YInAl2N4 (space group P2/m) was studied in SevenNet-l3i5 (machine-learned potential), where its bulk modulus B equals 193 GPa.
Within SevenNet-0+D3(BJ) (machine-learned potential), In4TeSeS2 (space group R3m) (+2.25% shear strain between [1-100] and [0001]) is found to have a strain energy per atom of -0.205 meV atom⁻¹ and a σ$_{shear}$ of 0.049 GPa.
As1 Ga1 (-0.75% biaxial strain in the (110) plane) was studied in MACE-MPA-0 (machine-learned potential), where its average volume per atom equals 23.4 Å3/atom. Experiment gives unstrained As1 Ga1 (F-43m) a volume of 22.59 Å³/atom (diffraction).
Within GGA-PBE, ordered Cd$_{0.5}$Zn$_{0.5}$Se (space group P-4m2) (remark: doubtful) is found to have a static ε$_r$ of 11.8.
Within GGA-PBE, stannite-type CuZn$_2$InSe$_4$ (at 1.5 GPa) is found to have a unit cell dimension a of 5.752 Å, a unit-cell parameter c of 11.53 Å, a mass per unit volume of 5.439 g/cc, a mean nearest-neighbour (NN) spacing of 2.454 Å, a minimum first-shell distance around Se of 2.413 Å and a maximum distance from Se to its first-shell neighbors of 2.619 Å.
Within SCAN, Heusler LiAg$_2$In (space group Fm-3m) (+2% uniaxial strain along [111], other dimensions held) is found to have a mean density of states in a window of roughly ±0.2 eV centred on E$_F$ of 0.271 states/eV per atom and an avg. Fermi velocity v$_F$ of 12.78 10⁵ m/s.
La1 O6 Ti2 Y1 (space group P4/mmm) was studied in DFT-LDA (remark: doubtful: it includes the strain energy of another functional's geometry), where its enthalpy of formation equals -3.46 eV/atom.
Co3 Fe7 Ni1 Pd3 (space group P4mm) was studied in GGA-PBE, where its maximum atom-resolved spin moment equals 2.971 μ_B.
Within GGA-PBEsol, BaAlBO3F2 (space group P-62c) is found to have a m$_e$* of 0.45 m0.
Within GGA-PBEsol, SrPBr (space group I4mm) is found to have an average volume per atom of 30.2 Å3/atom.
Within RPBE, C15 MgZn2 (space group Fd-3m) is found to have an average volume per atom of 17.0 Å3/atom. Experimentally, MgZn2 (P63/mmc) has a volume of 16.23 Å³/atom (diffraction).
ordered Cs$_{0.5}$Rb$_{0.5}$F (space group P4/mmm) was studied in GGA-PBE (remark: doubtful), where its hole eff. mass (directional harmonic avg.) equals 1.992 m0.
NiCu2Ru (space group P4/mmm) was studied in WC, where its average volume per atom equals 11.8 Å3/atom.
Within PET-OMat-S (machine-learned potential), ordered Cd$_{0.5}$Zn$_{0.5}$S$_{0.5}$Se$_{0.5}$ (space group P3m1) (-2.4% uniaxial strain along [0001], other dimensions held) is found to have a lowest zone-centre optic mode frequency (negative when imaginary) of 44.43 1/cm.
Cl6 Pb1 Ti1 (space group R3) was studied in rev-vdW-DF2, where its unit cell dimension a equals 6.797 Å, its mass per unit volume equals 3.531 g/cc, its mean nearest-neighbour (NN) spacing equals 2.418 Å, its minimum first-shell distance around Cl equals 2.339 Å and its maximum distance from Cl to its first-shell neighbors equals 2.380 Å.
Within revPBE, ordered Mg$_2$Si$_{0.5}$Ge$_{0.5}$ (space group P4/mmm) is found to have an enthalpy of formation of -0.21 eV/atom.